Compound  Space group  experimental value  Method  Remark  Atomic volume [Å³ per atom]
hexagonal Gd₂O₃  #164  Gd2O3 (Ia-3): volume = 15.80 Å³/atom (293 K, diffraction)  PET-OMat-S (machine-learned potential)  -  14
Al₅PAs₃Sb  #44  -  GGA-PBE  -  24
LiMgAs  P4/nmm  -  PET-MAD-S 1.6 (machine-learned potential)  -  17
Ga₅P₂NAs₂  #6  -  PET-OMat-S (machine-learned potential)  -  20
sulvanite-type Cu₃NbSe₄  -  -  GGA-PBE  -  23
MoP₂  #36  -  GGA-PBEsol  -  14
Pt₁₀AuAlP₂  #47  -  PET-MAD-S 1.6 (machine-learned potential)  -  15
MnSnSb2O8  C2/m  -  GGA-PBE  -  15
TiSnSi8C10  R3m  -  GGA-PBEsol  -  11
HfZrN₂  #12  -  PET-OMat-S (machine-learned potential)  -  12
BaFe2P2O8  P-1  -  CHGNet 0.3.0 (machine-learned potential)  doubtful  13
YB₄  #127  volume = 10.16 Å³/atom (diffraction)  GGA-PBE  -  10